DFT results

Calculations on In3GaS4 [Cmmm] with GGA-PBEsol yield a cell volume per atom of 21.1 Å³/atom.
Calculations on NiAs-type molybdenum mononitride with GGA-PBEsol yield a cell volume per atom of 9.8 Å³/atom. In the lab, MoN (P63mc) shows a volume of 10.01 Å³/atom (diffraction).
With PBE+D3(BJ), we obtain for In3GaTe4 [P3m1] a cell volume per atom of 34.0 Å³/atom.
Calculations on NbZr2N3 [P-3m1] with TPSS yield a cell volume per atom of 11.7 Å³/atom.